Simulation summary

compound	symmetry	system	theory	remark	computed smallest direct gap [eV]	observed
monoclinic SnHfCa2O6	C2/m, monoclinic	-	hybrid DFT (HSE06)	-	5.871	-
monoclinic Sn2CdZnP2As2	C2, monoclinic	-	hybrid DFT (HSE06)	-	0.883	-
orthorhombic Ga3AlRb4Si2Ge2	Imm2, orthorhombic	+2.4% uniaxial deformation along [001], cell otherwise fixed	r2SCAN+SOC	-	0.275	-
triclinic Pb5Sn3O12	P1, triclinic	-	mTASK	-	1.569	-
monoclinic ThSe2Cl2	C2/m, monoclinic	biaxially strained by +1.5% in the (001) plane	DD-r2SCANH	-	2.770	-
monoclinic CdZn3Be2Se2Te4	C2, monoclinic	+1% [100] uniaxial strain	DFT (r2SCAN)	-	1.787	-
AuC2N3	Cmcm	+1.2% biaxial strain in the (001) plane	DD-RSH-CAM	doubtful: the step to a band edge, which was taken from another method's bands, may not hold here	4.850	-
monoclinic Pb2MgI6	C2/m, monoclinic	+3% [010] uniaxial strain	HSE12s	-	3.345	-
tetragonal Ga2AgLiTe4	I-4, tetragonal	+3.6% [110] uniaxial strain	DFT (r2SCAN)	-	1.419	-
monoclinic Cd2SrRb2S4	C2/m, monoclinic	(001) in-plane biaxial strain of +2%, no out-of-plane cell relaxation	DD-RSH-CAM	-	3.559	-
tetragonal CdAu2SiTe4	I-4, tetragonal	-	TPSSh	-	0.416	-
orthorhombic CdCaBaSb2	Cmc2_1, orthorhombic	-	GW (G0W0@r2SCAN)	-	1.201	-
SbSO3F	P21/m	-	N12	-	3.792	-
rhombohedral BiAlZnTe	R3m, rhombohedral	using the ZnAlSbTe cell parameters	LC-ωPBE	-	5.512	-
cubic BiIrTe	P2_13, cubic	-	hybrid DFT (HSE06)	-	1.286	-
monoclinic Al2Cs2N2S	C2/m, monoclinic	-	hybrid DFT (HSE06)	-	2.477	-
rhombohedral In4CdP4Se	R3m, rhombohedral	-	hybrid DFT (HSE06)	-	1.221	-
spinel Ge2SiN4	-	-	hybrid DFT (HSE06)	-	3.048	-
monoclinic Pb2Cd2SeS3	C2, monoclinic	using the Cd2Hg2SeS3 cell parameters	DFT (PBEsol)	-	0.645	-
monoclinic Pb4S3Te	C2/m, monoclinic	-	hybrid DFT (HSE06)	-	1.006	-
tetragonal Pb2SSe	P-4m2, tetragonal	-	evGW@r2SCAN	-	1.315	PbS0.5Se0.5 (alloy, Fm-3m): band gap 0.33 eV (300 K)
rhombohedral Al3GaN4	R3m, rhombohedral	external pressure of 4 GPa	N12-SX	-	4.772	Al0.75Ga0.25N (alloy, wurtzite, P63mc): band gap 5.25 eV (film, 300 K, deep-UV photoluminescence)
alpha-NaFeO2-type SrHfN2	R-3m	+2% biaxial strain in the (0001) plane	DFT (LDA)	-	0.673	-
In3AlP3As	R3m	on the lattice of In3AlP3Sb	DFT (r2SCAN)	-	1.005	-